1. SiO2 (#169): r2SCAN, harmonic lowest Γ-point optical phonon frequency (r2SCAN, negative if imaginary) 47 cm-1, highest zone-centre mode frequency from r²SCAN, neglecting LO–TO splitting 1228 cm-1, r2SCAN frequency of the softest cell-doubling mode (imaginary shown as negative) 34 cm-1, most negative vibrational frequency with the r2SCAN meta-GGA (0 if all frequencies are real) 0 cm-1, ω_max (r2SCAN) 1253 cm-1, average phonon frequency ⟨ω⟩ calculated with r2SCAN 565 cm-1 [lab value: SiO2 (P42/mnm): highest zone-centre phonon = 966.2 cm⁻¹ (Raman)]